{"compound": "NaLiCdSnTe4", "space_group": "I-4", "method": "PBEsol", "Debye temperature ΘD from the average sound velocity [K]": 121.4}
{"compound": "HfZr2SiO8", "space_group": "I-42m", "system": "at a pressure of 15 GPa", "method": "CAM-B3LYP", "volume per atom [Å³ per atom]": 10.1}
{"compound": "W8Pd", "space_group": "I4/mmm", "method": "OFR2", "theoretical energy gap [eV]": 0.00}
{"compound": "alpha-cristobalite SiO2", "space_group": "P4_12_12", "system": "(100) plane strained biaxially by +1%", "method": "non-SCC DFTB (tight binding)", "volume per atom [Å³ per atom]": 13.8, "lab value": "unstrained SiO2 (P41212): volume 14.27 Å³/atom (diffraction)"}
{"compound": "CdLa2PbO6", "space_group": "R3", "method": "PBEsol", "ΔEf [eV/atom]": -2.22}
{"compound": "Ca6Al2O", "space_group": "C2/m", "method": "WC", "remark": "doubtful: it includes the strain energy of another functional's geometry", "ΔEf [eV/atom]": -0.82}
{"compound": "In2Al5P3As4", "space_group": "R3m", "system": "uniaxial [0001] strain of -1.5%", "method": "LDA", "volume per atom [Å³ per atom]": 22.5}
{"compound": "SO2", "space_group": "Aea2", "method": "r2SCAN+D3(BJ)", "theoretical energy gap [eV]": 2.89}
{"compound": "TaRuRhGa", "space_group": "F-43m", "method": "HSE06", "remark": "without LO-TO splitting", "highest Γ-point phonon frequency [cm^-1]": 191}
{"compound": "ScAu2Sn", "space_group": "P4/mmm", "method": "PBEsol", "volume per atom [Å³ per atom]": 19.1}
{"compound": "Cu2ZrP2", "space_group": "P-3m1", "method": "PBEsol", "ΔEf [eV/atom]": -0.73}
{"compound": "ordered Hg0.2Mg0.8Se0.4Te0.6", "space_group": "R3m", "method": "SevenNet-0 (machine-learned potential)", "remark": "without LO-TO splitting", "highest Γ-point phonon frequency [cm^-1]": 263}
{"compound": "AlHfZn4", "space_group": "P6/mmm", "method": "r2SCAN+D3(BJ)-ATM", "DOS within ~0.2 eV of EF [states/eV per atom]": 0.232}
{"compound": "V3C2N", "space_group": "Immm", "system": "(001) plane strained biaxially by +0.5%", "method": "GFN1-xTB (tight binding)", "remark": "without LO-TO splitting", "highest Γ-point phonon frequency [cm^-1]": 510}
{"compound": "CaAg2As2", "space_group": "P-3m1", "method": "r2SCAN", "ρ_calc [g/cm^3]": 6.078, "average nearest-neighbor distance [angstrom]": 2.702, "a [angstrom]": 4.415, "lattice constant c [angstrom]": 6.565, "Ag-site bond length averaged over the 4 nearest neighbours [angstrom]": 2.628}
{"compound": "Na2RuZnC6N6", "space_group": "Fm-3m", "method": "r2SCAN", "harmonic mean of the directional hole effective masses [m0]": 1.809}
{"compound": "ordered Zr1.5Ti0.5NbN3", "space_group": "C2/m", "method": "r2SCAN", "mean nearest-neighbour (NN) distance of niobium for a coordination number of 6 [angstrom]": 2.277, "mean nearest-neighbour (NN) distance of titanium for a coordination number of 6 [angstrom]": 2.175}
{"compound": "GaAl6Sb7", "space_group": "I-4m2", "method": "PET-OMat-S (machine-learned potential)", "GH [GPa]": 28.32, "Hill-averaged Young's modulus [GPa]": 71.17, "elastic stiffness coefficient c11 [GPa]": 91.55, "elastic stiffness coefficient c12 [GPa]": 19.06, "elastic stiffness coefficient c13 [GPa]": 35.72, "elastic stiffness coefficient c33 [GPa]": 74.56}
{"compound": "ordered In0.2Al0.8P0.6As0.4", "space_group": "R3m", "method": "r2SCAN", "volume per atom [Å³ per atom]": 22.5}
{"compound": "Ti3C2Ta", "space_group": "P63/mmc", "method": "r2SCAN", "ρ_calc [g/cm^3]": 7.444, "average nearest-neighbor distance [angstrom]": 2.253, "a [angstrom]": 3.024, "lattice constant c [angstrom]": 19.64, "Ta-site bond length averaged over the 6 nearest neighbours [angstrom]": 3.024}
{"compound": "RbHgScF6", "space_group": "P312", "method": "HSE06", "theoretical energy gap [eV]": 5.41}
{"compound": "AuInSn", "space_group": "P2/m", "method": "PBEsol", "bulk modulus B0 [GPa]": 64}
{"compound": "Zr2Pt2GaSb", "space_group": "I-42d", "system": "at a pressure of 1 GPa", "method": "AM05", "theoretical Eg (direct) [eV]": 1.098}
{"compound": "CsKCdO2", "space_group": "C2/m", "method": "HSE06", "remark": "without LO-TO splitting", "highest Γ-point phonon frequency [cm^-1]": 444}